| Formula | Symmetry | Case | Theory | Remark | Result | expt. |
|---|---|---|---|---|---|---|
| FeCo2 | #164 | (0001) face, 12.1 Å slab | SevenNet-0 (machine-learned potential) | - | surface energy 1.29 J/m² | - |
| HfZrC2 | #123 | (110) face, 7.0 Å slab | GGA-PBE | - | surface energy 1.78 J/m² | - |
| ZrTiO4 | - | (100)-cut slab, thickness ≈ 10 Å | GGA-PBEsol | - | ionization potential 6.42 eV | - |
| Sc3Ta3Ga2N2 | #38 | - | rSCAN | - | density of states within about 0.4 eV of the Fermi level 0.446 states/eV per atom | - |
| wurtzite AlN | P63mc | C substituting for N, 12.5% C | r²SCAN | - | net spin moment of the cell 1 μB; largest spin moment on one atom 0.345 μB | - |
| Cu | Fm-3m | - | GGA-PBEsol | doubtful | density of states within about 0.4 eV of the Fermi level 0.297 states/eV per atom | - |
| GaAl3N4 | #6 | silicon on the aluminum site (Si_Al) (site 3 of 3), on 1 of 12 sublattice sites | GGA-PBEsol | - | substitution energy 2.70 eV | - |
| Zr2NbN3 | #164 | (10-10) face, 8.3 Å slab | GGA-PBEsol | - | mean distance to the nearest neighbour 2.115 Å; distance between the film's outermost nuclei 6.981 Å; shortest distance between two atoms 1.955 Å | - |
| CuCd2ScS4 | #121 | - | GGA-PBE | - | formation energy -0.90 eV per atom | - |
| Hf3CN2 | Immm | (001) surface, 19.3 Å film | r²SCAN | - | calculated band gap 0.00 eV | - |
| MgSiO3 | C2/m | neutral O vacancy (next to 1 Si), 30-atom cell | HSE06@PBE | - | calculated widest gap near the Fermi level 4.533 eV; calculated gap between filled and empty levels 4.533 eV | undoped MgSiO3 (enstatite, Pbca): band gap = 8.8 eV (300 K, normal-incidence specular reflectance) |
| TaWSSe3 | P3m1 | neutral Ta vacancy, 24-atom cell | PBE+D3(BJ) | - | density of states within about 0.4 eV of the Fermi level 0.248 states/eV per atom | - |
| TiBrCl | #129 | neutral vacant chlorine site (Va_Cl), cell size N_atoms = 24 | LDA | - | mean outward shift of the defect site's first shell of neighbours 0.045 Å; largest shift of a host atom 0.316 Å | - |
| zinc blende GaN | #216 | (110) face, 9.6 Å slab | vdW-DF | doubtful: it includes the strain energy of another functional's geometry | surface energy 1.80 J/m² | - |
| Zr2TiSe6 | #12 | atomically thin sheet, 1 ML | r2SCAN+D3(BJ) | - | mean distance to the nearest neighbour 2.619 Å; height between the outermost atoms 3.197 Å; lattice constant a 3.719 Å; lattice constant b 19.31 Å | - |
| InTe | - | iodine on the tellurium site (I_Te) in a sheet, 25% I doping | WC | doubtful | work function 4.22 eV | - |
| Na2SiO3 | #36 | - | HSE06@PBE | - | calculated widest gap near the Fermi level 5.661 eV; calculated gap between filled and empty levels 5.661 eV | - |
| SiGe7 | P-43m | - | GGA-PBE | - | calculated band gap 0.00 eV | - |
| CdTe | - | (110) film, about 14 Å thick, with Se for the outermost Te | RPBE | - | electron affinity 4.09 eV | - |
| InGa3Al2Sb6 | P3m1 | neutral Al vacancy (site 1 of 2), 36-atom cell | r2SCAN+D3(BJ) | doubtful: the moment doesn't fit the electron count, so bands are partly filled on this k-mesh | calculated gap between filled and empty levels 0.000 eV | - |
| Zn3CdTeSe2S | #8 | - | r²SCAN | - | mean distance from Zn to its 4 nearest neighbours 2.489 Å; mean distance from Cd to its 4 nearest neighbours 2.642 Å | - |
| PtPdSi2 | #11 | (001) face, 18.2 Å slab | r²SCAN | doubtful: it includes the strain energy of another functional's geometry | surface energy 1.70 J/m² | - |
| CdZnSSe | #156 | - | HSE06@PBE | - | calculated band gap 1.43 eV | Cd0.5Zn0.5S0.5Se0.5 (wurtzite, P63mc): band gap = 2.43 eV (film, 300 K, optical transmission) |
| ZrO2 | P42/nmc | (100) surface, 9.1 Å film | GGA-PBEsol | doubtful: it includes the strain energy of another functional's geometry | surface energy 1.52 J/m² | ZrO2 (tetragonal, P42/nmc): mean surface energy = 0.9 J/m² (nanostructure, surface enthalpy, nanocrystalline samples, area from XRD crystallite size, oxide melt solution calorimetry) |